DFT results

Q: What does DFT-PBE give for InAuSe in Cmme?
A: The density of states within about 0.2 eV of the Fermi level is 0.206 states/eV per atom.

Task: estimate the GFN1-xTB (tight binding) result for GeSi3 in C2/m.
Answer: volume 23 Å³/atom

Task: estimate the PBE+D3(BJ) result for Al2Te3 in P-3m1 (-2.4% uniaxial strain along [11-20]).
Answer: density of states within about 0.2 eV of the Fermi level 0.358 states/eV per atom, energy relative to the unstrained cell 3.468 meV/atom and uniaxial stress, positive in tension -1.620 GPa

Task: estimate the PBE+D3(BJ) result for InSbSeTe2 in R3m ((0001) plane strained biaxially by -1.5%).
Answer: volume 29 Å³/atom

Q: What does HSE06@PBE give for SnGe3O8 in Pmmm?
A: The calculated smallest direct gap is 2.456 eV.

Task: estimate the PET-MAD-S 1.6 (machine-learned potential) result for HgBiO2 in P4mm (at 4 gigapascals).
Answer: volume 17 Å³/atom

Task: estimate the rigid-ion Morse (force field) result for Sn2GeSiO8 in Cmm2.
Answer: shear modulus (Hill average) 136.5 GPa, Young's modulus (Hill average) 346.0 GPa, Poisson's ratio (Hill average) 0.267, longitudinal speed of sound in a polycrystal 8.306 km/s, transverse speed of sound in a polycrystal 4.681 km/s and elastic Debye temperature 711.3 K

Q: What does DFT-r2SCAN give for TiZrO4 in Pmn2_1?
A: The formation energy is -3.5 eV/atom.
As measured, TiZrO4 (Pbcn) has a formation enthalpy of -2024.1 kJ/mol (298 K).

Q: What does DFT-PBEsol give for LiMgGa2Ge2 in P3m1?
A: The density of states within about 0.2 eV of the Fermi level is 0.289 states/eV per atom.

Q: What does DFT-PBE give for cadmium antimonide in Pbca ((001) plane strained biaxially by +0.5%)?
A: The calculated band gap is 0.0 eV.
In experiments on unstrained CdSb (Pbca), the band gap is 0.45 eV (300 K, quoted from Ermanis and Miller).

Q: What does LAK give for Sr3Hf2SnO9 in P4/mmm (at 5 gigapascals)?
A: The electron effective mass is 0.45 m_e.

Q: What does LAK give for Pd3Ni4Ge4Si in I4mm?
A: The density of states within about 0.4 eV of the Fermi level is 0.382 states/eV per atom.